Simulation summary

compound & symmetry & case & theory & remark & result & lab value \\
\hline
Sr5Si3 & I4/mcm & neutral Si vacancy (9-fold site), 32-atom cell, Si-rich & optB88-vdW & doubtful: it includes the strain energy of another functional's geometry & formation energy 1.75 eV & - \\
VTi2ZrSi4 & Pmmm, #47 & - & PBE & - & volume 15.1 Å³/atom & - \\
BaSrHfTiO6 & F-43m & - & r2SCAN & - & lattice constant a 8.095 Å & - \\
GaS & R-3m & sheet, 2 layers & HSE06@PBE & - & theoretical band gap 2.98 eV & GaS (3-layer polytype, R-3m): band gap = 2.55 eV (film, room-temperature photoluminescence) \\
ordered W0.5Mo0.5S1.5Te0.5 & Pm, #6 & two-dimensional structure, 1L & LDA & doubtful: it includes the strain energy of another functional's geometry & formation energy -0.78 eV/atom & - \\
Si8GeCSn6 & Amm2, #38 & - & PET-MAD-S 1.6 (machine-learned potential) & - & formation energy 0.27 eV/atom & - \\
AlP & - & (110) film, about 12 Å thick, with N for the outermost P & r2SCAN & - & electron affinity 3.93 eV & - \\
ordered Mg0.75Zn0.25O(010) slab & C2/m, #12 & film thickness 4.5 Å & HSE06@PBE & - & electron affinity 3.30 eV & - \\
WMoSTe3 & P3m1 & neutral Mo vacancy, 24-atom cell & rVV10 & doubtful: the moment doesn't fit the electron count, so bands are partly filled on this k-mesh & net spin moment of the cell 0.683 μB; largest spin moment on one atom 0.143 μB & - \\
Hf3Sc & P63/mmc, #194 & point defect Zr_Sc, 1 of 6 replaced & PBE & - & substitution energy -0.02 eV & - \\
ordered In0.2Ga0.4Al0.4As(11-20) slab & R3m, #160 & film thickness 6.1 Å & PET-MAD-S 1.6 (machine-learned potential) & - & surface energy 0.74 J/m2 & - \\
PbSi5Ge6 & Cm & - & r2SCAN & - & formation energy 0.10 eV/atom & - \\
alpha-PbF2 & Pnma & - & HSE06@PBE & - & theoretical smallest direct gap 5.757 eV & PbF2 (CaF2 type, Fm-3m): band gap = 5.0 eV (approximate) \\
ZnLiPS4(100) slab & I-4, #82 & film thickness 8.6 Å & HSE06@PBE & - & electron affinity 3.16 eV & - \\
wurtzite MgTe & P63mc & (10-10) surface, 16.0 Å film & r2SCAN+D4 & doubtful: it includes the strain energy of another functional's geometry & surface energy 0.41 J/m2 & - \\
BiSnSbTe4 & R3m, #160 & two-dimensional structure, 1L & optB88-vdW & - & cleavage energy 0.37 J/m2 & - \\
BiSrS2F & - & two-dimensional structure & r2SCAN & - & electron affinity 4.20 eV & - \\
GaCo3(0001) slab & P63/mmc, #194 & film thickness 4.0 Å & PBEsol & - & work function 4.87 eV & - \\
TiO(11-20) slab & P-6m2, #187 & film thickness 7.0 Å & PBEsol & - & density of states within about 0.2 eV of the Fermi level 0.870 states/eV per atom & - \\
KAgGeF6 & F-43m & neutral Ge vacancy, 36-atom cell & PBEsol+D3(BJ) & - & theoretical widest gap near the Fermi level 3.115 eV; theoretical gap between filled and empty levels 0.000 eV & - \\
CuBa & P63/mmc, #194 & point defect Pd_Cu (site 2 of 2), Pd doping level: 6.25% & PBE & doubtful: the average over energy may be far from the value at the Fermi level itself, and can even change the other way & density of states within about 0.4 eV of the Fermi level 0.782 states/eV per atom & - \\
ZrN & I4/mmm, #139 & point defect H_i^{×}, +3% biaxial (001) strain, 32-atom supercell, Zr-rich conditions & PET-OMAD-S (machine-learned potential) & - & formation energy 0.99 eV & - \\
BiSbSeTe2 & - & two-dimensional structure & PBEsol & - & ionization energy 5.23 eV & - \\
MgNaBO3 & C2/c, #15 & point defect Mg_Na^{×}, supercell size: 36 atoms & r2SCAN & - & mean outward shift of the defect site's first shell of neighbours -0.093 Å; largest shift of a host atom 0.282 Å & - \\